Simulation summary

## Ca2HfSnPN3 (Pm)
MACE-MPA-0 (machine-learned potential) results
V/N: 15.6 Å³/atom

## CoFe₃Ni₈ (#65), under biaxial strain of +1.5% in the (001) plane
PET-OMat-S (machine-learned potential) results
V/N: 11.1 Å³/atom

## In₂NiYb (#63)
PBEsol results
V/N: 20.2 Å³/atom
experiment: volume 21.08 Å³/atom (diffraction)

## Ca₂Cr₃Ni₃P₆Sr (#22), P = 9 GPa
PBEsol results
V/N: 13.9 Å³/atom